Simulation summary

We ran DFT (r2SCAN) on the Ag2Cu(SO4)F2(010) surface [Cm, #8] and found that its ionization energy is 6.26 eV. We ran DFT (r2SCAN) on intermetallic Mn2FeCo [P4/nmm, #129] and found that its formation enthalpy is -0.09 eV per atom. We ran DFT (r2SCAN) on the (11-20) surface of ZnGaAsPo [P3m1] and found that its γ_surf is 0.27 J/m2. When lithium chromium oxide (LiCrO3) [R3c, #161] (double counting: following, bands: pbesol, kelvin: 600) is calculated with PBEsol+DMFT at 600 K, the magnetic-ion contribution to the states at the poorer edge of the DMFT gap (0 if there is no gap or a wide band sets it) is 0.00 %. When DyNiSb2 [P4/nmm] is calculated with DFT (r2SCAN), the formation enthalpy is -0.75 eV per atom. We ran r²SCAN+U on TiNb2O4 [P1] and found that its maximum on-site magnetic moment is 1.07 μB and its spontaneous magnetization is 0.00 T. When Tl2InTaS5 [P21] is calculated with DFT (r2SCAN), the formation enthalpy is -0.80 eV per atom. We ran DFT (r2SCAN) on BaVC [P4/nmm] and found that its formation enthalpy is -0.32 eV per atom. We ran hybrid DFT (HSE06) on LiFeSe2 [Cm] and found that its maximum on-site magnetic moment is 3.77 μB, its spontaneous magnetization is 0.00 T and its min(E_non-FM) − E_FM is -261 meV per magnetic atom. We ran r²SCAN+U+rVV10 on Li2MoP5O15 [P21/m] and found that its E(lowest collinear) − E(spin spiral) is 0.0 meV per magnetic atom, its angle away from parallel or antiparallel alignment for the spiral's nearest rotating spins is 0.00 degrees and its magnitude of the spin-spiral wave vector q is 0 ° per nm. When Sr2Th4H13 [Pmm2] is calculated with DFT (r2SCAN), the density ρ is 7.20 g cm⁻³, the decomposition energy ΔE_d (compound minus competing phases) is -4 meV atom⁻¹, the E_coh per atom is 3.64 eV per atom and the density of states at the Fermi energy is 0.19 per eV per atom. When MoGe [P4/mmm] (no spin) is calculated with r²SCAN+rVV10, the density ρ is 9.29 g cm⁻³, the E_coh per atom is 5.12 eV per atom and the density of states at the Fermi energy is 0.305 per eV per atom. We ran hybrid DFT (HSE06) on agricolaite (K4UO2(CO3)3) and found that its HSE06 Young's modulus is 36 GPa, its G is 14 GPa, its modulus of volume elasticity is 29 GPa, its lowest shear modulus over all planes and directions is 10.2 GPa and its minimum linear compressibility normalized by volumetric compressibility (β_min/β_V) is 19.2 %. When copper phosphide (Cu3P) [Cmcm, #63] is calculated with r²SCAN+rVV10, the volume is 12.4 A^3/atom. Measurements on Cu3P (P63cm) find a volume of 12.48 Å³/atom (diffraction). When lead platinum oxide (PbPtO3) [Fd-3m, #227] is calculated with DFT (r2SCAN), the magnetization M is 0.00 Bohr magnetons per atom. We ran DFT (r2SCAN) on rhodium tin germanide (Rh2Sn6Ge) [Pmmn, #59] and found that its formation enthalpy is -0.22 eV per atom. When hafnium gallium nitride (Hf2Ga2N) [P4/nmm, #129] is calculated with DFT (r2SCAN), the volume is 18.1 A^3/atom. When ZnSiO3 [C2/c, #15] is calculated with DFT (r2SCAN), the bulk modulus B is 131 GPa. Measurements on ZnSiO3 (high-pressure P21/c clinopyroxene) find a bulk modulus of 68 GPa (K0 of high-pressure phase). We ran r²SCAN+U on chromium vanadium oxide (CrV3O8) [P1, #1] and found that its formation enthalpy is -2.39 eV per atom. When lithium iron oxide (Li2FeO3) [C2/m, #12] is calculated with r²SCAN+U, the formation enthalpy is -1.86 eV per atom. We ran r²SCAN+rVV10 on chromium niobium ruthenium selenide (CrNbRuSe6) [C2/m, #12] and found that its volume is 21.1 A^3/atom. We ran DFT (PBEsol) on thorium iron carbide (ThFeC) [P4_2/mmc, #131] and found that its density ρ is 10.14 g cm⁻³, its decomposition energy ΔE_d (compound minus competing phases) is 33 meV atom⁻¹ and its density of states at the Fermi energy is 0.47 per eV per atom. When Mo2O5 [C2/c] is calculated with r²SCAN+U, the density ρ is 4.27 g cm⁻³. When Cs2PtGe3 [P63/mcm] (no spin) is calculated with DFT (r2SCAN), the volume is 33.4 A^3/atom.